| formula | symmetry | system | method | result | experiment |
|---|---|---|---|---|---|
| V4MnRu | P4/mmm | under +3% shear between [100] and [001] | r²SCAN | density of states N(E) averaged over approximately EF ± 0.2 eV 0.565 states/eV per atom; E(ε) − E(0) 3.521 meV atom⁻¹; shear stress τ 2.949 GPa | - |
| B2 uranium arsenide | - | - | r²SCAN | density of states N(E) averaged over approximately EF ± 0.2 eV 0.639 states/eV per atom; Fermi-surface average of vF 1.593 10⁵ m/s; spin polarisation of the electronic states near the Fermi level 90.49 %; highest spin magnetic moment among all atomic sites 2.792 μB | UAs (Fm-3m): ordered moment 2.25 μB (for U) |
| CoPt2Ni5 | Cmmm | on the lattice of CoFe2Ni5 | r²SCAN | density of states N(E) averaged over approximately EF ± 0.2 eV 0.991 states/eV per atom; spin polarisation of the electronic states near the Fermi level -69.88 %; highest spin magnetic moment among all atomic sites 1.888 μB | - |
| Zr2Ni2Cu | C2/c | - | GGA-PBEsol | density of states N(E) averaged over approximately EF ± 0.2 eV 0.881 states/eV per atom | - |